Calculated properties

## titanium tantalum cobalt silicide (TiTaCoSi2) in I-4m2
DFT (r2SCAN) results
remark: doubtful
volume: 15.2 Å³ per atom

## magnesium cadmium sulfide (MgCdS2) in P4/mmm
r2SCAN+D4 results
volume: 18.9 Å³ per atom

## Y4Ru2NiGa intermetallic in R-3m
DFT-PBEsol results
volume: 19.6 Å³ per atom

## trigonal elemental selenium
DFT (LDA) results
volume: 23.1 Å³ per atom
experiment: volume = 27.26 Å³/atom (diffraction)